DFT results

Experimentally, MnSe2 (Pa-3) has a bulk modulus of 56.1 GPa (powder, synchrotron X-ray diffraction in a diamond-anvil cell). r²SCAN predicts that pyrite-type manganese diselenide has a B0 of 56 GPa.

r2SCAN+rVV10 predicts that monoclinic Bi2RbCs2 (space group No. 15) has an absolute value of the nuclear quadrupole coupling constant of rubidium of 5.50 MHz, a highest Rb NQR frequency of 2.85 MHz, an EFG Vzz (Bi) of -72.7 ×10²¹ V/m², a ηQ(Bi) of 0.78, an absolute value of the nuclear quadrupole coupling constant of bismuth of 742 MHz and a highest Bi NQR frequency of 117 MHz.

r²SCAN gives tetragonal Rh6HfSb (space group No. 123) an interband ε2 at 0.5 eV of 33, an interband ε2 at 0.75 eV of 37, an interband ε2 at 1 eV of 54, an interband ε2 at 1.25 eV of 44, an interband ε2 at 1.5 eV of 47 and an interband ε2 at 2 eV of 35.

r²SCAN predicts that orthorhombic GaNiCa (space group No. 62) has an E_form of -0.42 eV per atom.

r²SCAN gives tetragonal CuMgSrGe2 (space group No. 119) a mean atoms-in-molecules (AIM) basin volume for Sr of 18.9 Å3, a mean atoms-in-molecules (AIM) basin volume for Mg of 6.5 Å3, a mean atoms-in-molecules (AIM) basin volume for Cu of 18.9 Å3 and a mean atoms-in-molecules (AIM) basin volume for Ge of 29.3 Å3.

r²SCAN predicts that orthorhombic Zn5Cu2La (space group No. 71) has a reflectance at a wavelength of 450 nm of 66 %, a reflectance at a wavelength of 550 nm of 68 %, a reflectance at a wavelength of 633 nm of 71 % and a reflectance at a wavelength of 650 nm of 72 %.

r²SCAN predicts that monoclinic SnTi3O7 (space group No. 11) has an electron m* (∥ b) of 1.3 m₀ and a mn* at 2° to the bc-plane normal of 15 m₀.

r2SCAN+rVV10 predicts that La3MgAlSe7 (space group P63) has an energy above hull (E_hull) of 0.0 meV atom⁻¹, a cohesion energy of 5.06 eV per atom and a crystallographic density Dx of 5.47 g cm⁻³.